We ran HSEsol on Sc$_{2}$FeAl$_{4}$Sn$_{2}$ intermetallic [I4/mmm] and found that its density of states within about 0.2 eV of the Fermi energy is 0.236 states/eV per atom, its VRH shear modulus G is 49.08 GPa, its E$_{Hill}$ is 125.9 GPa, its c$_{11}$ is 194.1 GPa, its c$_{12}$ is 47.80 GPa and its c$_{13}$ is 48.43 GPa.
We ran MS0 on C7H9N [C2/c] (at 1.5 GPa) and found that its computed direct gap E$_{g}$,dir is 4.140 eV.
We ran DFT (r2SCAN) on N$_{4}$Nb$_{3}$O$_{6}$Zr$_{3}$ [Amm2] and found that its formation energy per atom is -2.4 eV/atom.
When C49 Si$_{2}$Zr (+2.25% strain along [100], no Poisson relaxation) is calculated with DFT (PBEsol) (remark: doubtful: the k-mesh, or the interpolation on it, may be too coarse), the density of states within about 0.2 eV of the Fermi energy is 0.257 states/eV per atom.
When the nickel selenide Ni$_{3}$Se$_{2}$ [Cmcm] is calculated with DFT (PBEsol), the density of states within about 0.2 eV of the Fermi energy is 0.790 states/eV per atom.
We ran AM05 on AlB2-type B$_{2}$Cr [P6/mmm] (+1% (0001) biaxial strain) and found that its density of states within about 0.2 eV of the Fermi energy is 0.833 states/eV per atom, its average v$_{F}$ is 2.830 10⁵ m/s, its spin polarisation near the Fermi level is 28.70 %, its largest atomic spin magnetic moment is 0.223 μB, its ΔE vs. the undeformed cell is 2.544 meV/atom and its average in-plane stress (tensile positive) is 5.951 GPa. Experimentally, B2Cr (P6/mmm) has an ordered moment of 0.5 μB (for Cr, in a cycloidal order, by neutron scattering, on a very thin sample).
When ordered PtGeTe$_{0.5}$Se$_{0.5}$ [P2$_{1}$] (uniaxial strain ∥ [010]: -2%) is calculated with hybrid DFT (HSE06), the longest Te–neighbour distance in the first coordination sphere is 2.637 Å and the avg. transverse strain ε$_{T}$ is 0.419 %.
When Pu$_{2}$Pt$_{2}$Sn intermetallic [P4/mbm] is calculated with PBEsol+SOC, the density of states within about 0.2 eV of the Fermi energy is 2.538 states/eV per atom, the largest atomic spin magnetic moment is 4.517 μB and the largest magnitude of the atomic orbital moment μ$_{L}$ is 2.585 μB.
When ordered Mg$_{0.25}$Zn$_{0.75}$Se$_{0.25}$S$_{0.25}$Te$_{0.5}$ [Cm] is calculated with GW (G0W0@r2SCAN), the computed bandgap energy is 2.6 eV.
We ran DFT (r2SCAN) on ordered CsMg$_{0.5}$Cd$_{0.5}$P [P-4m2] and found that its formation energy per atom is -0.6 eV/atom.
We ran hybrid DFT (HSE06) on Mg$_{2}$O$_{6}$SbY [R3] and found that its computed bandgap energy is 5.4 eV.
When Cd4Mn6TeS3Se6 [Pm] (spins alternating (010) planes) is calculated with DFT (r2SCAN), the volume is 26 Å³/atom.
When C$_{26}$H$_{26}$S$_{2}$ [P-1] (under 4 GPa) is calculated with HSE06+D3(BJ) (remark: doubtful: the cell isn't fully relaxed), the computed bandgap energy is 2.8 eV.
We ran DFT (PBEsol) on D03 AlFe$_{3}$ (-1% (111) biaxial strain) and found that its density of states within about 0.2 eV of the Fermi energy is 0.904 states/eV per atom, its average v$_{F}$ is 2.309 10⁵ m/s, its spin polarisation near the Fermi level is -27.90 %, its largest atomic spin magnetic moment is 2.273 μB, its magnetocrystalline anisotropy energy E$_{MCA}$ (positive favors an easy axis) is 0.015 meV/atom and its magneto-crystalline anisotropy energy (MAE) per volume (positive values favour an easy axis) is 0.212 MJ/m³. When unstrained AlFe3 (D03, Fm-3m) is measured, the ordered moment is 1.46 μB (for Fe, Fe1 site). When unstrained AlFe3 (Fm-3m) is measured, the magnetic anisotropy constant is -0.008 MJ/m³ (298 K, annealed, fully ordered, 13.9 wt% Al).
We ran DFT (r2SCAN) on Mg$_{2}$S$_{4}$Si [P-3m1] (uniaxial strain ∥ [11-20]: +2%) and found that its ΔE vs. the undeformed cell is 1.412 meV/atom and its uniaxial tensile stress (negative in compression) is 1.146 GPa.
We ran r2SCAN+D3(BJ) on C$_{6}$H$_{4}$BCl$_{3}$N$_{2}$Se [C2/m] (under 4.5 GPa) (remark: doubtful) and found that its orientationally averaged effective hole mass (harmonic average) is 1.747 m0.